Computed values

Calculations on RbKHfCl6 (space group I-4) with HSE06 (remark: doubtful) yield a harmonic average of the effective mass of holes over crystal directions of 2.495 m_0.
With r2SCAN+D3(BJ), we obtain for C$_2$N$_4$O$_4$S$_3$ (space group C2/c, No. 15) a harmonic average of the effective mass of holes over crystal directions of 3.295 m_0.
With GLLB-SC, we obtain for Ga2S3 (space group Cm) (remark: doubtful) a harmonic average of the effective mass of holes over crystal directions of 1.193 m_0.
Calculations on zinc-blende beryllium sulfide (space group F-43m, No. 216) ((111) biaxial strain, ε = -0.75%) with r2SCAN yield a harmonic average of the effective mass of holes over crystal directions of 0.473 m_0, an energy relative to the unstrained structure of 1.298 meV/atom and a mean in-plane stress σ$_∥$ (positive = tensile) of -1.828 GPa.
Calculations on NiTa2Cl12 (space group P-1) (-1.2% uniaxial strain along [100]) with rVV10 (remark: doubtful) yield a harmonic average of the effective mass of holes over crystal directions of 3.648 m_0.
With r2SCAN+SOC, we obtain for GeI$_3$F (space group Pnma, No. 62) (at a pressure of 4.5 GPa) a harmonic average of the effective mass of holes over crystal directions of 0.628 m_0.
With LDA, we obtain for CaGeSe$_2$O$_8$ (space group R-3m, No. 166) a harmonic average of the effective mass of holes over crystal directions of 1.795 m_0.
With PBEsol, we obtain for paratellurite (tellurium dioxide) (remark: doubtful: two programs disagree under PBEsol) a harmonic average of the effective mass of holes over crystal directions of 1.833 m_0.
Calculations on ordered AuAlSe$_{0.5}$S$_{1.5}$ (space group C2, No. 5) (in the Ag$_2$Al$_2$SeS$_3$ lattice) with r2SCAN yield a harmonic average of the effective mass of holes over crystal directions of 0.674 m_0, a Hill shear modulus of 18.02 GPa, a Hill-averaged Young's modulus of 45.92 GPa, a Hill-averaged Poisson ratio of 0.274 and a longitudinal sound speed in the polycrystalline material of 3.135 km s⁻¹.
With WC, we obtain for Rb3K2LiAs2 (space group R-3m) (remark: doubtful) a harmonic average of the effective mass of holes over crystal directions of 1.629 m_0.
Calculations on CsMnSb (space group P4/nmm) with vdW-DF2 yield a harmonic average of the effective mass of holes over crystal directions of 0.855 m_0, a maximum site-projected spin moment of 3.625 μB, an E$_{MCA}$ (positive: easy axis, negative: easy plane) of 0.175 meV/atom, a magnetocrystalline anisotropy energy per unit volume (positive values favor an easy axis) of 0.883 MJ/m³ and an orbital contribution to the magnetic moment of the most magnetic element of 0.056 μB. Experimentally, it has an ordered moment of 4.31 μB (powder, for Mn, 10 K, neutron diffraction).
With rVV10, we obtain for monoclinic tetrathiafulvalene (C$_6$H$_4$S$_4$) ((001) biaxial strain, ε = +1%) a harmonic average of the effective mass of holes over crystal directions of 2.220 m_0.